Computed values

compound & space group & case & theory & result & expt. \\
\hline
gallium(III) nitride & - & - & HSEsol & C33 420 GPa; C44 102 GPa; C66 120 GPa & C33 = 379 GPa (wurtzite), C44 = 105 GPa (wurtzite, single crystal, bulk), C66 = 123 GPa (give or take 10) \\
monoclinic lanthanum vanadate & - & - & r2SCANh & mean atomic volume 13.8 Å³/atom & volume = 13.90 Å³/atom (293 K, diffraction) \\
L12 TiRh₃ & - & - & PBE & lattice parameter a 3.848 angstrom & a = 3.823 Å (L1_2) \\
anglesite (PbSO4) & Pnma & on the r2SCAN structure & diffusion Monte Carlo & cohesion energy 4.41 eV per atom & cohesive energy = 2390.4 kJ/mol (298.15 K, atomisation enthalpy at 298 K) \\